Computed values

According to r2SCAN, an isolated sheet of WSTe (remark: doubtful) has an ionization potential of 5.9 eV.
According to PBEsol, Sr₂HgB₂O₆ in R3̄m ((0001) biaxial strain, ε = -2%) (remark: doubtful) has a hole conductivity effective mass (directional harmonic mean) of 1.189 m_0.
According to PBE, Fe₂Co₂Ni intermetallic in C2/m (at a pressure of 2.5 GPa) has a volume per atom of 11 Å³ per atom.
According to PBEsol, SiO₂ in Cmcm ((100) biaxial strain, ε = +0.5%) has a volume per atom of 19 Å³ per atom. Measurements on unstrained SiO2 (P3221) find a volume of 12.55 Å³/atom (diffraction).
At the rev-vdW-DF2 level, WMoS2Se2 in P-6m2 shows a Hill-averaged shear modulus G_H of 37.56 GPa, an aggregate Young's modulus Y (VRH) of 91.51 GPa, a C11 of 206.2 GPa, a C12 of 46.60 GPa and a C13 of 11.46 GPa.
According to PBEsol, the indium copper oxide InCuO in Aem2 has a longest center-to-vertex distance in the In coordination polyhedron of 2.564 Å.
According to LAK, Ca3AsSb in Pmm2 (+2% biaxial strain in the (001) plane) has an effective mass of electrons of 0.77 m_0.
According to MACE-MPA-0 (machine-learned potential), VWS4 in P21/c (at 5 GPa) has a volume per atom of 16 Å³ per atom.
According to PBEsol, Ti2SiGe in P21/m (-0.5% biaxial strain in the (001) plane) has a DOS within ~0.4 eV of E_F of 0.450 states/eV per atom, an energy relative to the unstrained structure of 0.579 meV/atom and a half-trace of the in-plane stress tensor (compression negative) of -1.316 GPa.
At the PBE level, InBGe in P6₃/mmc shows a formation energy of 0.4 eV per atom.
At the r2SCAN level, CaH₂GeO₄ in I4̄2d (at a pressure of 3 GPa) shows a volume per atom of 10 Å³ per atom.
At the LDA level, GeBi₃SbTe₇ in P3m1 ((0001) biaxial strain, ε = -3%) (remark: doubtful: the gap is so narrow that the bands may be inverted) shows a hole conductivity effective mass (directional harmonic mean) of 0.075 m_0.
At the WC level, Heusler VFe₂Al ((110) biaxial strain, ε = -1%) shows a lowest optical phonon frequency at Γ (imaginary shown as negative) of 235.5 cm^-1.
At the PBE level, TlVCSn in P3m1 shows a DOS within ~0.2 eV of E_F of 0.625 states/eV per atom and a mean magnitude of the group velocity on the Fermi surface of 2.477 10⁵ m/s.
According to rev-vdW-DF2, WMoTe4 in P-3m1 (+1.5% biaxial strain in the (0001) plane) has a lattice parameter a of 3.588 Å, a cell parameter along the c axis of 27.96 Å, a mass density of 8.420 g/cm3, an average distance from each atom to its closest neighbor of 2.744 Å, a minimum first-shell distance around Te of 2.742 Å and a longest center-to-vertex distance in the Te coordination polyhedron of 2.746 Å.
At the SevenNet-0 (machine-learned potential) level, the titanium vanadium carbide Ti₃VC₄ in Pm3̄m shows a lowest optical phonon frequency at Γ (imaginary shown as negative) of 173.8 cm^-1.
According to rev-vdW-DF2, the iron iodide FeI₂ in P3̄m1 ((0001) biaxial strain, ε = -4.5%) has a magnetization M of 0.0 μ_B/atom.
According to HSE06@PBE, SnS2 in I-42d has a calculated minimum direct energy gap of 2.853 eV. Experimentally, SnS2 (P-3m1) has a smallest direct gap of 2.88 eV (optical measurement).
At the PET-OMat-S (machine-learned potential) level, CsCl-type RuAl shows a v_L (polycrystal) of 6.418 km/s, a shear sound speed (polycrystalline) of 3.498 km/s and an elastic Debye temperature θ_D of 487.0 K.
At the PBE level, Pb4AsTe2Br in P-1 (P-1 order) shows a formation energy of -0.4 eV per atom.
According to PBEsol, alpha-GaPO₄ in P3₁21 has a volume per atom of 13 Å³ per atom. Experiment gives GaPO4 (P3121) a volume of 12.60 Å³/atom (173 K, diffraction).
At the r2SCAN level, an isolated sheet of copper fluoride CuF₂ (-1.2% in-plane biaxial strain) shows a hole conductivity effective mass (directional harmonic mean) of 3.026 m_0, a largest local spin magnetic moment μ_spin of 0.756 Bohr magnetons, an energy relative to the unstrained structure of 2.422 meV/atom and an average in-plane stress (tensile positive) of -0.698 N/m.
At the r2SCAN level, the zirconium tin oxide ZrSnO₄ in P2₁ (remark: doubtful: it includes the strain energy of another functional's geometry) shows a formation energy of -2.4 eV per atom.
According to PBEsol, Ca2La in Fd-3m has a formation energy of 0.3 eV per atom.
At the PBE level, t-LaNbO₄ shows a lattice parameter a of 5.429 Å, a cell parameter along the c axis of 11.72 Å, a mass density of 5.686 g/cm3, an average distance from each atom to its closest neighbor of 1.982 Å, a minimum first-shell distance around O of 1.875 Å and a longest center-to-vertex distance in the O coordination polyhedron of 1.875 Å. When LaNbO4 (monoclinic, C2/c) is measured, the density is 5.906 g/cm³ (powder, X-ray density, XRD unit cell).
According to PBE, CuPt-ordered In₀.₅Ga₀.₅As has a volume per atom of 27 Å³ per atom.
According to PW91, the nickel zinc titanium oxide NiZnTi₂O₆ in R3 has a largest local spin magnetic moment μ_spin of 1.512 Bohr magnetons.
At the PBEsol level, ordered BaZr₀.₅Ti₀.₅O₃ in P4/mmm (remark: doubtful) shows a hole conductivity effective mass (directional harmonic mean) of 1.245 m_0.
At the PBEsol level, the lead iron tin oxide Pb₂FeSnO₆ in P4/mmm shows a mass density of 9.137 g/cm3, an average distance from each atom to its closest neighbor of 2.078 Å, a lattice parameter a of 3.988 Å, a cell parameter along the c axis of 7.826 Å and an average distance from the Pb site to its 12 nearest neighbors of 2.804 Å.
According to GW (G0W0@PBEsol), ScIn₂BN₄ in P3m1 has a calculated minimum direct energy gap of 1.270 eV.
According to PET-OMat-S (machine-learned potential), HgZnTe2 in P63mc has a formation energy of -0.3 eV per atom.
At the HSE06@PBE level, ordered Ga₀.₅Al₀.₅As₀.₅Sb₀.₅ in R3m shows a calculated electronic band gap of 1.0 eV.